Computed values

| compound | symmetry | method | bulk modulus K [GPa] | expt. |
|---|---|---|---|---|
| HfVN2 | Pmmn, no. 59 | r²SCAN | 292 | - |
| Al2O3 | R3m, no. 160 | rigid-ion Morse (force field) | 246 | Al2O3 (R-3c): bulk modulus 254 GPa |